SeS (C2), C2 order with 33% unlike pairs by optB86b-vdW (remark: doubtful: it includes the strain energy of another functional's geometry) → formation energy -0.04 eV/atom
HfSnNbSe6 (P3m1) by r2SCAN+rVV10 (remark: doubtful: it includes the strain energy of another functional's geometry) → formation energy -0.95 eV/atom
monoclinic ordered Sn0.25Ge0.75Te (Pm, No. 6) by SevenNet-0 (machine-learned potential) (remark: doubtful: it includes the strain energy of another functional's geometry) → formation energy -0.13 eV/atom
rhombohedral CrNb (R-3m, No. 166) by DFT-PBE → formation energy 0.42 eV/atom
AlInSb2 (P3m1) by DFT-PBEsol → formation energy 0.07 eV/atom
anatase HfO2 (I4_1/amd, No. 141) by DFT-PBEsol (remark: doubtful: it includes the strain energy of another functional's geometry) → formation energy -3.63 eV/atom [experiment: HfO2 (P21/c): formation enthalpy = -1145 kJ/mol (298 K, Barin thermochemical tables)]
tetragonal TiRuPb2O6 (I4/m, No. 87) by DFT-PBEsol → formation energy -1.74 eV/atom
hexagonal ordered Hf0.5Zr0.5N (P-6m2, No. 187) by vdW-DF-cx (remark: doubtful: it includes the strain energy of another functional's geometry) → formation energy -2.15 eV/atom
cubic AgLi7O4 (P-43m, No. 215) by DFT-PBE → formation energy -1.53 eV/atom
trigonal Sn2Zr4CN (P-3m1, No. 164) by DFT-PBE (remark: doubtful: it includes the strain energy of another functional's geometry) → formation energy -0.98 eV/atom
orthorhombic ordered Cd0.25Hg0.25Mg0.5Se (Pmm2, No. 25) by PET-OMAD-S (machine-learned potential) → formation energy -0.79 eV/atom
rhombohedral InAgSSe (R3m, No. 160) by PET-OMat-S (machine-learned potential) → formation energy -0.34 eV/atom
hexagonal NiPdSi (P-62m, No. 189) by DFT-PBEsol → formation energy -0.70 eV/atom
anti-bixbyite Mg3P2 by RPBE (remark: doubtful: it includes the strain energy of another functional's geometry) → formation energy -0.66 eV/atom [experiment: formation enthalpy = -466 kJ/mol, or -0.966 eV/atom (cubic)]
rhombohedral ZrMg2SiO6 (R3, No. 146) by DFT (LDA) (remark: doubtful: it includes the strain energy of another functional's geometry) → formation energy -3.23 eV/atom
RuPdTiSi6 (P3m1) by DFT (LDA) → formation energy -0.34 eV/atom
tetragonal Ag3Pd3Fe2 (P4mm, No. 99) by DFT-PBE → formation energy 0.11 eV/atom
monoclinic AlCo (P2/m, No. 10) by DFT-PBEsol (remark: doubtful: it includes the strain energy of another functional's geometry) → formation energy -0.40 eV/atom [experiment: AlCo (Pm-3m): formation enthalpy = -26 kcal/mol (298 K)]
tetragonal Pd3Pt3Fe2 (P4mm, No. 99) by DFT-r2SCAN (remark: doubtful: it includes the strain energy of another functional's geometry) → formation energy -0.22 eV/atom
trigonal TaBiCs4Br12 (P-3m1, No. 164) by PET-MAD-S 1.6+D3(BJ) (machine-learned potential) → formation energy -1.70 eV/atom
hexagonal Ni9VNb2 (P6_3mc, No. 186) by DFT-PBE → formation energy -0.18 eV/atom
tetragonal ordered CuCd0.5Zn0.5O2 (P4/mmm, No. 123) by DFT-PBE → formation energy -0.68 eV/atom
ordered W0.25Mo0.75O3, nanosheet by DFT-PBEsol → formation energy -2.00 eV/atom
CaPbNb2O6 (P4/mmm) by SCAN (remark: doubtful: it includes the strain energy of another functional's geometry) → formation energy -2.52 eV/atom